DFT results

Calculations on LaAlPAs (Cm) with WC (remark: doubtful: it includes the strain energy of another functional's geometry) yield a formation energy of -0.77 eV per atom.
Calculations on Ba3IrO6 (C2/m) ((010) plane strained biaxially by -1.2%) with hybrid DFT (HSE06) yield a theoretical band gap of 1.65 eV.
Calculations on In7Te10 (R32) (external pressure of 1.5 GPa) with DFT (PBEsol) yield a hole mass (harmonic mean over directions) of 1.321 m_e.
Calculations on Ru6PtNi2 (P-3m1) (external pressure of 1.5 GPa) with DFT (PBEsol) yield a volume of 13.0 Å³ per atom.
Calculations on Ta3CrAl2C2 (P3m1) with PBEsol+DMFT yield a largest lasting moment of a d shell in the paramagnet of 0.340 μB, a largest instantaneous moment of a d shell of 1.974 μB and a mass enhancement of the quasiparticles of 1.154.
With DFT (r2SCAN), we obtain for SrNiSi2 (Cmcm) a density of 4.599 g/cm³, a mean distance to the nearest neighbour of 2.540 Å, a lattice constant a of 4.291 Å, a lattice constant b of 16.95 Å, a lattice constant c of 4.021 Å and a mean distance from the Si site to its first shell of neighbours of 2.400 Å.
With DFT (r2SCAN), we obtain for wollastonite-type CaGeO3 ((001) plane strained biaxially by +0.8%) an electron effective mass of 0.45 electron masses.
With rVV10, we obtain for C6H12N2Te4 (P-1) an extinction coefficient at 193 nm of 1.317.
With DFT (r2SCAN), we obtain for Cu2Sb-type MnAlGe (P4/nmm) (-2.25% biaxial strain in the (001) plane) a magnetic moment of 0.72 μB per atom. In experiments on unstrained MnAlGe (Cu2Sb type, P4/nmm), the saturation moment per atom is 0.567 μB.
With DFT (PBEsol), we obtain for Sr3AsClBr2 (P4/mmm) a static dielectric constant of 11.0.
With SevenNet-l3i5 (machine-learned potential), we obtain for GdAgOSe (P4/nmm) an elastic constant C44 of 18.33 GPa, a Poisson's ratio (Hill average) of 0.328, a longitudinal speed of sound in a polycrystal of 3.661 km/s, a transverse speed of sound in a polycrystal of 1.853 km/s and an elastic Debye temperature of 232.0 K.
With DFT (r2SCAN), we obtain for BaFePtP2 (F222) (uniaxial strain ∥ [110]: -4.5%) a theoretical band gap of 0.00 eV.
Calculations on InGa6P3As4 (R3m) with DFT (PBEsol) yield a formation energy of -0.31 eV per atom.
With PBEsol+SOC, we obtain for 2H-VTe2 (P63/mmc) a density of states within about 0.2 eV of the Fermi level of 0.420 states/eV per atom, a largest spin moment on one atom of 0.923 μB and a largest orbital moment on one atom, in size of 0.002 μB.
Calculations on Cs2BiSbO4 (C2) with hybrid DFT (HSE06) yield an electron effective mass of 0.92 electron masses.
With r2SCAN+rVV10, we obtain for HfZr4Se5Te5 (P3m1) (keeping the HfTi4Se5Te5 lattice) a mean distance to the nearest neighbour of 2.735 Å and a mean distance from the Zr site to its 6 nearest neighbours of 2.740 Å.
With DFT (r2SCAN), we obtain for SrMgO4 (C2) (ε_biax = +1.5% in the (100) plane, all other strains zero) an electron effective mass of 1.41 electron masses.
Calculations on Sc2Si4O11 (P-1) with r2SCAN+D3(BJ) (remark: doubtful) yield a hole mass (harmonic mean over directions) of 5.635 m_e.
With DFT (PBEsol), we obtain for Co4Ni3Cu (P2/m) a volume of 10.5 Å³ per atom.
Calculations on WNi3 (P4/mmm) with MACE-MPA-0 (machine-learned potential) yield a volume of 12.2 Å³ per atom.
Calculations on Y2MnS4 (Cmc21) (spins alternating (001) planes) with DFT (PBEsol) yield a magnetic moment of 0.00 μB per atom.
Calculations on Pb2HfZrF12 (C222) with DFT (r2SCAN) yield a volume of 14.0 Å³ per atom.
With PET-OMAD-S (machine-learned potential), we obtain for B2 CoGa (Pm-3m) a volume of 11.5 Å³ per atom. In the lab, CoGa (Pm-3m) shows a volume of 11.98 Å³/atom (diffraction).
With hybrid DFT (HSE06), we obtain for Fe5Ni4Si3 (Imm2) (Imm2 ordering, 67% unlike pairs) a magnetic moment of 1.31 μB per atom.